{"formula": "cubic GeS", "sg": "Fm-3m, no. 225", "xc": "SCAN", "volume per atom [Å³/atom]": 19.6, "measured": "GeS (Pnma): volume = 20.48 Å³/atom (diffraction)"}